DFT results

formula	space group	system	observed	functional	remark	total magnetic moment per atom [μ_B/atom]
TlFeCl₆	No. 148	-	-	B3PW91	-	0.6
VO2	Fmm2	on the lattice of TaO2	-	rVV10	-	0.2
CaMnSb₂	No. 129	biaxially strained by +1.5% in the (001) plane	-	Hartree-Fock	-	0.0
MnAu₈Cu₂	No. 12	biaxially strained by -1.5% in the (100) plane	-	GGA-PBEsol	-	0.4
Ni₂CoTaO₆	No. 146	-	-	PBEsol+SOC	-	0.4
NbVSe₄	No. 6	-	-	LDA	-	0.1
Zr₄CrN₅	No. 166	-	-	GGA-PBEsol	-	0.2
KGdSSe	No. 160	keeping the KLaSSe lattice	-	HSE06	-	1.8
FeGa₂Al₆	No. 189	spin spiral, turn angle 120°	-	LDA	-	0.0
Co3Zn2B2	Cmmm	spins alternating (001) planes	-	GGA-PBEsol	-	0.0
Mn5Ga	Cmmm	-	-	TM	-	0.6
FeSn2	Fddd	-	-	optB88-vdW	-	0.6
NdRh₃B	No. 221	-	saturation moment per atom = 0.46 μB (polycrystal, magnetization at 2 K in 120 kOe)	GGA-PBEsol	-	0.5
Mg₂V₃O₈	No. 12	+3% equibiaxial strain in (001), other strain components zero	-	HSE06	-	0.1
VFe8	I4/mmm	-	-	TM	doubtful	1.8
MoFe₅	No. 189	-	-	optB88-vdW	-	0.1
MoPtCo₆	No. 123	-	-	LDA	-	0.6
Fe₂AgSe₂	No. 139	keeping the Fe₂TlSe₂ lattice	-	GGA-PBEsol	-	1.1
Ni₂AgCu₅	No. 12	biaxially strained by -1% in the (010) plane	-	r²SCAN	-	0.1
BaAl₂V₂O₈	No. 147	keeping the BaAl₂Zr₂O₈ lattice	-	r²SCAN	-	0.2
CaCoPtSi₂	No. 119	-	-	r²SCAN	-	0.2
UMo₆S₈	No. 148	-	-	PBEsol+SOC	-	0.1
VPtS₃Se	No. 156	collinear AFM, moments changing sign from one (0001) plane to the next	-	TM	-	0.0
MoVPt₂S₈	No. 3	-	-	r2SCAN+rVV10	-	0.1
TaWV2Se8	Imm2	spins ferromagnetic	-	rVV10	-	0.2
HgCoC₄N₄Se₄	No. 82	+1.6% equibiaxial strain in (001), other strain components zero	-	GGA-PBEsol	doubtful: it relaxed to a cell whose proportions differ from the given one's by over 8%	0.2
RbMnVF₆	No. 149	keeping the KMnVF₆ lattice	-	r²SCAN	-	0.8
Hf5Mn4Co	P4/mmm	-	-	BLYP	-	0.1
Mn₂Co₃PtNi₂	No. 25	-	-	HSE06	doubtful: it relaxed to a cell whose proportions differ from the given one's by over 8%	2.1
Fe2In3	P-3m1	-1% biaxial strain in the (0001) plane	-	r²SCAN	-	1.0
ferberite (iron(II) tungstate)	No. 13	biaxially strained by +0.75% in the (001) plane	-	optB88-vdW	-	0.7
Np₂Te₅	No. 137	-	-	rVV10	doubtful: the k-mesh, or the interpolation on it, may be too coarse	0.9